Calculated properties

BaCaOS [#186] was studied in DD-RSH-CAM, where its calculated minimum direct band gap equals 5.669 eV. Within LDA, Sr4MgCdP2As2 [Pm] is found to have a calculated minimum direct band gap of 0.760 eV. In experiments on unstrained MgTe (F-43m), the band gap is 3.5 eV (quoted in the Experimental column of Table 1). Within HISS+SOC, NiAs-type MgTe [P63/mmc] (+1.5% biaxial strain in the (11-20) plane) is found to have a calculated minimum direct band gap of 2.871 eV. In experiments on unstrained InCuS2 (I-42d), the band gap is 1.53 eV (bulk). InCuS2 [#156] (on the lattice of YCuS2) was studied in HSE, where its calculated minimum direct band gap equals 1.216 eV. When Cu2HgI4 (I-42m) is measured, the band gap is 1.96 eV (film, optical measurement). Within RS-DDH, tetragonal copper tetraiodomercurate (+1.5% uniaxial strain along [001]) is found to have a calculated minimum direct band gap of 2.054 eV. Measurements on Sn3SSe5 (alloy, P-3m1) find an optical gap of 1.41 eV (300 K, piezoreflectance). Within LDA (VWN), Sn3SSe5 [#156] is found to have a calculated minimum direct band gap of 0.797 eV. TaRuBi [F-43m] (on the lattice of TaRuSb) was studied in HSE, where its calculated minimum direct band gap equals 2.029 eV. Within DD-RSH-CAM+SOC, BaPb3Se4 [#65] is found to have a calculated minimum direct band gap of 0.569 eV. Within GGA-PBEsol, MgZnTe2 [#26] (-2.4% biaxial strain in the (100) plane) is found to have a calculated minimum direct band gap of 1.532 eV. Cd4S3Te [#115] was studied in B1WC, where its calculated minimum direct band gap equals 1.403 eV. Within HSE, Hf2TiGeC4 [P3m1] (on the lattice of Hf2TiSiC4) is found to have a calculated minimum direct band gap of 1.857 eV. Within r2SCAN0, AgZn2GaTe4 [I-42m] is found to have a calculated minimum direct band gap of 2.636 eV. Within DD-r2SCANH, MgCd5Te6 [#21] (+1.5% shear strain between [010] and [001]) is found to have a calculated minimum direct band gap of 2.135 eV. Measurements on Ba2ScTaO6 (Fm-3m) find a band gap of 4.66 eV (powder, diffuse reflectance). Within M05, Ba2ScTaO6 [#12] is found to have a calculated minimum direct band gap of 5.684 eV. Ba4N2HBr [#166] was studied in GGA-PBEsol, where its calculated minimum direct band gap equals 1.034 eV. Within HSE12, Ag2CuAsS4 [#82] is found to have a calculated minimum direct band gap of 2.071 eV and a m_h* (harmonic average over directions) of 0.454 m0. Within HSE, AuYO2 [P63/mmc] is found to have a calculated minimum direct band gap of 1.731 eV. Measurements on unstrained Ca2Si (Pnma) find a band gap of 0.9 eV (298 K). Within LDA, Ca2Si [Fm-3m] (+4.5% uniaxial strain along [001]) is found to have a calculated minimum direct band gap of 0.250 eV. Within BEEF-vdW, SrPbSO6 [#149] (on the lattice of SrGeSO6) is found to have a calculated minimum direct band gap of 2.787 eV. Experiment gives GaS (3-layer polytype, R-3m) a band gap of 2.55 eV (film, room-temperature photoluminescence). GaS [R-3m] (-1% uniaxial strain along [11-20]) was studied in HSE06+D3(BJ), where its calculated minimum direct band gap equals 2.721 eV. Zn4S2SeTe [#6] (-1.6% uniaxial strain along [100]) was studied in HSE, where its calculated minimum direct band gap equals 2.041 eV. Pb3Sn2S2Se3 [#160] (-0.5% biaxial strain in the (11-20) plane) was studied in HSE, where its calculated minimum direct band gap equals 0.330 eV, its strain energy equals 0.274 meV/atom and its mean in-plane stress σ_∥ (positive = tensile) equals -0.193 GPa. MgB2GeN4 [I-42m] was studied in B3LYP, where its calculated minimum direct band gap equals 5.095 eV. Within HSE, Sr2CuO2Cl [#166] is found to have a calculated minimum direct band gap of 4.318 eV.